Within HSE06 hybrid DFT, SiSe2 (Ibam) (remark: without LO-TO splitting) is found to have a highest-frequency Γ mode without LO–TO splitting of 505 cm⁻¹. As measured, SiSe2 (bulk chain structure of edge-sharing tetrahedra, Ibam) has a highest zone-centre phonon of 515 cm⁻¹ (Raman).
Si7C (Pmm2) (+2.4% uniaxial strain along [010], other dimensions held) was studied in mBEEF, where its computed bandgap energy equals 0.00 eV.
KCaI2Br (P1) (+2% biaxial strain in the (001) plane) was studied in r2SCAN meta-GGA, where its lowest zone-center optical phonon frequency (negative if imaginary) equals 33.64 cm⁻¹, its average ε$_∞$ equals 2.866 and its long-wavelength index of refraction (isotropic average) equals 1.693.
BeO (P4$_2$/mnm) was studied in r2SCAN+D3(BJ)-ATM, where its V/N equals 7.1 Å³/atom. Experimentally, it has a volume of 6.97 Å³/atom (diffraction).